We ran GGA-PBE on PtAg<sub>2</sub>H<sub>2</sub> [Immm] (remark: doubtful: it includes the strain energy of another functional's geometry) and found that its energy of formation is 0.14 eV/atom.
When Mo<sub>6</sub>MnSe<sub>8</sub> [R-3] is calculated with optB88-vdW (remark: doubtful: it includes the strain energy of another functional's geometry), the energy of formation is -0.45 eV/atom.
We ran r²SCAN on MnGa [P2<sub>1</sub>3] (remark: doubtful: it includes the strain energy of another functional's geometry) and found that its energy of formation is -0.07 eV/atom.
We ran PET-OMat-S (machine-learned potential) on PbSiGe<sub>6</sub> [Amm2] and found that its volume is 25.7 Å³/atom.
We ran HSEsol on ordered Cs<sub>0.5</sub>Na<sub>0.5</sub>PbBr<sub>3</sub> [P4/mmm] and found that its calculated smallest direct gap is 2.163 eV.
When Hf<sub>5</sub>SiN<sub>8</sub> [I-4] is calculated with GGA-PBEsol, the density is 9.651 g/cm³, the mean distance to the nearest neighbour is 1.938 Å, the lattice constant a is 7.356 Å, the lattice constant c is 6.566 Å and the mean distance from the Hf site to its 4 nearest neighbours is 2.107 Å.
When NbMoN2 [P-6m2] (+4.5% shear strain between [0001] and [1-100]) is calculated with GGA-PBE, the calculated band gap is 0.00 eV.
We ran PET-MAD-S 1.6 (machine-learned potential) on AlBNP [Amm2] (remark: doubtful: it includes the strain energy of another functional's geometry) and found that its energy of formation is -0.22 eV/atom.
We ran LDA on AgAuNi4Sn4 [Pm] (+1.2% uniaxial strain along [010]) and found that its longest distance from Ni to its first shell of neighbours is 2.800 Å and its mean transverse strain is -0.423 %.
When gallium(III) phosphide (GaP) [P-6m2] is calculated with GGA-PBE, the density of states within about 0.2 eV of the Fermi level is 0.379 states/eV per atom and the mean Fermi velocity is 10.69 10⁵ m/s.
When TaSi [Cmmm] is calculated with GGA-PBEsol, the density of states within about 0.2 eV of the Fermi level is 0.405 states/eV per atom and the mean Fermi velocity is 8.426 10⁵ m/s.
When tungsten disulphide (WS<sub>2</sub>) [P6<sub>3</sub>/mmc] (biaxially strained by +2.4% in the (0001) plane) is calculated with PET-OMat-S+D3(BJ) (machine-learned potential), the energy relative to the unstrained cell is 16.63 meV/atom and the mean in-plane stress, positive in tension is 6.121 GPa.
We ran rigid-ion Morse (force field) on ordered Zr<sub>0.25</sub>Ti<sub>0.75</sub>O<sub>2</sub> [P-4m2] (biaxially strained by +2.4% in the (001) plane) and found that its volume is 12.5 Å³/atom.
When Y2ScInN4 [R3m] (-4.5% biaxial strain in the (0001) plane) is calculated with GGA-PBEsol, the strain normal to the (0001) plane is 2.571 %.
When wurtzite aluminum nitride [P6<sub>3</sub>mc] (biaxially strained by -1% in the (0001) plane) is calculated with GGA-PBEsol, the volume is 10.3 Å³/atom. Experiment gives unstrained AlN (P63mc) a volume of 10.43 Å³/atom (diffraction).
We ran LAK on rock salt indium(III) nitride [Fm-3m] (remark: without LO-TO splitting) and found that its top optical phonon is 254 cm-1. In the lab, InN (F-43m) shows a highest zone-centre phonon of 457 cm⁻¹ (film, Raman scattering).
We ran PBEsol+U on ordered Ge<sub>0.5</sub>Si<sub>0.5</sub>O<sub>2</sub> [Cmmm] and found that its mean electron mass is 0.34 m_e.
When ordered Hg<sub>0.5</sub>Mg<sub>0.5</sub>Se<sub>0.5</sub>Te<sub>0.5</sub> [R3m] is calculated with LDA (remark: doubtful), the lowest optical phonon at the zone centre (negative if imaginary) is 21.04 cm⁻¹.
When TiCrC [P3m1] (cell parameters taken from TiWC) is calculated with optB88-vdW, the net moment is 0.24 μB/atom.
We ran GGA-PBE on SnWO<sub>5</sub> [Pm] (biaxially strained by -0.75% in the (001) plane) and found that its calculated smallest direct gap is 0.912 eV.
When CoCu [P3m1] (cell parameters taken from CoAl) is calculated with revTPSS, the density of states within about 0.2 eV of the Fermi level is 0.640 states/eV per atom, the mean Fermi velocity is 4.104 10⁵ m/s, the spin polarisation near the Fermi level is -50.33 % and the largest spin moment on one atom is 1.773 μB.
When WC-type ZrS [P-6m2] is calculated with MACE-MPA-0 (machine-learned potential), the elastic constant C44 is 124.3 GPa, the Poisson's ratio (Hill average) is 0.288, the longitudinal speed of sound in a polycrystal is 7.465 km/s, the transverse speed of sound in a polycrystal is 4.071 km/s and the elastic Debye temperature is 518.5 K.
We ran r²SCAN on PtNiGeSi [Pm] (remark: doubtful: it includes the strain energy of another functional's geometry) and found that its energy of formation is -0.47 eV/atom.
When aluminium tantalate (AlTaO<sub>4</sub>) [C2/m] (+1.5% axial strain in the [010] direction) is calculated with HSE06@PBE, the calculated smallest direct gap is 6.173 eV.
We ran r²SCAN on a sheet of Mo2SSe3 (+2.25% biaxial strain in its plane) (remark: without LO-TO splitting) and found that its top optical phonon is 402 cm-1.
When Pd2AgAu [Fm-3m] is calculated with PET-OMat-S (machine-learned potential), the lowest optical phonon at the zone centre (negative if imaginary) is 114.8 cm⁻¹.
We ran GGA-PBEsol on BaTeF<sub>6</sub> [Fdd2] (+2% strain along the [010] axis, no transverse cell relaxation) and found that its mean electron mass is 3.44 m_e.
When ordered Mg<sub>0.6</sub>Cd<sub>0.4</sub>O [Immm] (biaxially strained by +3% in the (001) plane) is calculated with MACE-MPA-0+D3(BJ) (machine-learned potential), the volume is 11.4 Å³/atom.
When GaAlN2 [P-6m2] is calculated with GGA-PBE, the mean electron mass is 0.20 m_e.
When Nd<sub>2</sub>Li<sub>3</sub>Ag [R-3m] (+1% axial strain in the [0001] direction) is calculated with GGA-PBEsol, the net moment is 1.46 μB/atom.
When Mg<sub>3</sub>Zn<sub>2</sub>CdS<sub>3</sub>Se<sub>3</sub> [P31m] is calculated with GLLB-SC, the calculated band gap is 3.19 eV.
When Fe2Pb [P63/mmc] is calculated with MACE-MPA-0 (machine-learned potential), the volume is 16.1 Å³/atom.